DFT results

Calculations on CsLuTi2O6 in Amm2 (at 4.5 GPa) with mBJ yield an electron effective mass of 1.86 electron masses.
Calculations on Ti₄AlN₃ in No. 194 ((0001)-plane biaxial strain: +2%) with PET-OMAD-S+D3(BJ) (machine-learned potential) yield an energy relative to the unstrained cell of 9.861 meV/atom and a mean in-plane stress, positive in tension of 7.177 GPa.
Calculations on SnSe in P63/mmc with rev-vdW-DF2 yield a density of states within about 0.2 eV of the Fermi level of 0.174 states/eV per atom, a mean Fermi velocity of 6.051 10⁵ m/s, a shear modulus (Hill average) of 21.04 GPa, a Young's modulus (Hill average) of 54.80 GPa, an energy relative to the Pnma structure of 64.85 meV/atom and a Poisson's ratio (Hill average) of 0.302. When SnSe (Pnma) is measured, the shear modulus is 9.7 GPa (ultrasonic pulse echo) and the Poisson's ratio is 0.37 (ultrasonic pulse echo). When SnSe (α, Pnma) is measured, the Young's modulus is 39 GPa.
With DFT-PBEsol, we obtain for a 2D sheet of SnGeSe₂ (+2% in-plane biaxial strain) (remark: doubtful) an ionization energy of 4.81 eV.
Calculations on Sc2AlN3 in P4/mmm with DFT-PBEsol yield a shear modulus (Hill average) of 170.7 GPa, a Young's modulus (Hill average) of 406.7 GPa, an elastic constant C11 of 455.6 GPa, an elastic constant C12 of 73.64 GPa, an elastic constant C13 of 125.7 GPa and an elastic constant C33 of 414.0 GPa.
Calculations on tetragonal perovskite SrSnO₃ ((100)-plane biaxial strain: +3%) with DFT-PBEsol (remark: doubtful) yield a hole mass (harmonic mean over directions) of 1.730 m_e.
With DFT-PBEsol, we obtain for CuCsClI in No. 123 a density of 3.853 g/cm³, a mean distance to the nearest neighbour of 2.941 Å, a lattice constant a of 5.127 Å, a lattice constant c of 5.883 Å and a mean distance from the Cu site to its 6 nearest neighbours of 3.397 Å.
Calculations on monoclinic LiBO₂ (-2.25% [001] uniaxial strain, lateral dimensions fixed) with DFT-PBEsol yield an energy relative to the unstrained cell of 1.351 meV/atom and a uniaxial stress, positive in tension of -1.485 GPa.
With DFT-PBEsol, we obtain for rock-salt ZnO in No. 225 ((001)-plane biaxial strain: -1.6%) (remark: without LO-TO splitting) a highest zone-center phonon of 291 cm⁻¹. When ZnO (P63mc) is measured, the highest zone-centre phonon is 552 cm⁻¹ (the silent B1 mode, at 10 K, by inelastic neutron scattering, on a single crystal).
With SevenNet-l3i5 (machine-learned potential), we obtain for B₂AlSb₃ in No. 44 an elastic Debye temperature of 304.3 K.
With rigid-ion Morse (force field), we obtain for α-Li₂O ((001)-plane biaxial strain: +3.6%) an energy relative to the unstrained cell of 10.76 meV/atom and a mean in-plane stress, positive in tension of 5.713 GPa.
Calculations on Zn2ZrTiO6 in C2/m (+2% biaxial strain in the (001) plane) with DFT (r2SCAN) yield a theoretical smallest direct gap of 2.943 eV.